Simulation summary

rhombohedral Ce<sub>15</sub>B<sub>8</sub>N<sub>25</sub> (R-3c, No. 167) | RPBE | lattice parameter along the a axis 14.277 angstrom | cell parameter along the c axis 21.045 angstrom; vs expt.: a = 14.5, c = 21.155 Å (diffraction)
Y-123 (yttrium barium cuprate) | r2SCAN+U | lattice parameter along the a axis 3.834 angstrom | unit cell dimension b 3.877 angstrom | cell parameter along the c axis 11.663 angstrom; vs expt.: a = 3.813, b = 3.881, c = 11.63 Å (diffraction, on the paper's own axes)
L21 Ni<sub>2</sub>MnSn | PBEsol | lattice parameter along the a axis 5.961 angstrom; vs expt.: a = 6.05 Å (L2_1 Heusler)
tetragonal Tl<sub>6</sub>SI<sub>4</sub> (P4/mnc, No. 128) | PBE+D3 | lattice parameter along the a axis 9.166 angstrom | cell parameter along the c axis 9.654 angstrom; vs expt.: a = 9.176, c = 9.588 Å (293 K, diffraction)
KV4O10 (Cmcm) | AM05 | lattice parameter along the a axis 3.651 angstrom | unit cell dimension b 11.319 angstrom | cell parameter along the c axis 19.445 angstrom; vs expt.: a = 3.678, b = 11.612, c = 18.633 Å (diffraction, on the paper's own axes)
hexagonal hafnium diboride | rVV10 | lattice parameter along the a axis 3.148 angstrom | cell parameter along the c axis 3.516 angstrom; vs expt.: a = 3.14, c = 3.48 Å (powder)
rhombohedral MnPSe<sub>3</sub> (manganese selenophosphate) (R-3, No. 148) | BLYP (remark: it relaxed far from the starting structure) | lattice parameter along the a axis 6.558 angstrom | cell parameter along the c axis 39.280 angstrom; vs expt.: a = 6.387, c = 19.996 Å (rhombohedral layered van der Waals, hexagonal setting, diffraction)
tetragonal RuIn<sub>3</sub> (P4<sub>2</sub>/mnm, No. 136) | r2SCAN+D3 | lattice parameter along the a axis 6.996 angstrom | cell parameter along the c axis 7.248 angstrom; vs expt.: a = 6.995, c = 7.236 Å (powder X-ray diffraction)
niobium tin carbide MAX phase | OFR2 | lattice parameter along the a axis 3.261 angstrom | cell parameter along the c axis 13.694 angstrom; vs expt.: a = 3.243, c = 13.774 Å (293 K, powder XRD)
rock-salt SrTe (Fm-3m) | vdW-DF2 | lattice parameter along the a axis 6.847 angstrom; vs expt.: a = 6.66 Å (cF8)
ZrGeO4 (I41/a) | optB86b-vdW | lattice parameter along the a axis 4.889 angstrom | cell parameter along the c axis 10.604 angstrom; vs expt.: a = 4.871, c = 10.57 Å (scheelite)
rock-salt SrS (Fm-3m) | r2SCAN+D4 | lattice parameter along the a axis 6.026 angstrom; vs expt.: a = 6.02 Å (diffraction)
monoclinic Na<sub>2</sub>In<sub>2</sub>SiS<sub>6</sub> (Cc, No. 9) | HSEsol | lattice parameter along the a axis 11.905 angstrom | unit cell dimension b 7.873 angstrom | cell parameter along the c axis 12.202 angstrom | β angle 108.17 °
orthorhombic PbVO<sub>3</sub>Cl (Pnma, No. 62) | MS2 | lattice parameter along the a axis 10.166 angstrom | unit cell dimension b 5.262 angstrom | cell parameter along the c axis 7.137 angstrom; vs expt.: a = 10.022, b = 5.288, c = 7.171 Å (single crystal, 153 K, single-crystal X-ray diffraction, on the paper's own axes)
monoclinic Pb<sub>7</sub>Bi<sub>4</sub>Se<sub>13</sub> (C2/m, No. 12) | PBE+D3 | lattice parameter along the a axis 14.057 angstrom | unit cell dimension b 4.222 angstrom | cell parameter along the c axis 23.520 angstrom | β angle 96.72 °; vs expt.: a = 13.991, b = 4.262, c = 23.432 Å (300 K, on the paper's own axes)
SrHfO3 (Pnma) | HSE06 | lattice parameter along the a axis 5.788 angstrom | unit cell dimension b 8.150 angstrom | cell parameter along the c axis 5.753 angstrom; vs expt.: a = 4.069 Å (perovskite, pseudocubic one-formula cell, on the paper's own axes)
La3Te4 (I-43d) | LDA | lattice parameter along the a axis 9.450 angstrom; vs expt.: a = 9.628 Å (diffraction)
Ruddlesden–Popper Sr<sub>3</sub>Ti<sub>2</sub>O<sub>7</sub> | r2SCAN+D4 | lattice parameter along the a axis 3.894 angstrom | cell parameter along the c axis 20.300 angstrom; vs expt.: a = 3.9, c = 20.4 Å (Ruddlesden-Popper)
NbAu2 (P6/mmm) | revTPSS | lattice parameter along the a axis 4.623 angstrom | cell parameter along the c axis 2.735 angstrom; vs expt.: a = 4.63, c = 2.73 Å (diffraction)
cubic Cu<sub>12</sub>Sb<sub>4</sub>S<sub>13</sub> (I-43m, No. 217) | PBE | lattice parameter along the a axis 10.393 angstrom; vs expt.: a = 10.327 Å (tetrahedrite, 298 K, X-ray diffraction)
hexagonal La<sub>3</sub>CuGeSe<sub>7</sub> (P6<sub>3</sub>, No. 173) | optB88-vdW | lattice parameter along the a axis 10.769 angstrom | cell parameter along the c axis 6.194 angstrom; vs expt.: a = 10.62 Å (hexagonal)
ErBiW2O9 (Pnma) | revTPSS | lattice parameter along the a axis 32.033 angstrom | unit cell dimension b 5.636 angstrom | cell parameter along the c axis 3.939 angstrom; vs expt.: a = 32.112, b = 5.64, c = 3.958 Å (293 K, diffraction, on the paper's own axes)
K2Au2SnS4 (P-1) | LDA | lattice parameter along the a axis 7.032 angstrom | unit cell dimension b 7.978 angstrom | cell parameter along the c axis 8.872 angstrom | lattice angle α 72.45 ° | β angle 83.57 ° | unit cell angle ∠(a, b) 70.05 °
Heusler Co<sub>2</sub>TiGa | r2SCAN | lattice parameter along the a axis 5.827 angstrom; vs expt.: a = 5.85 Å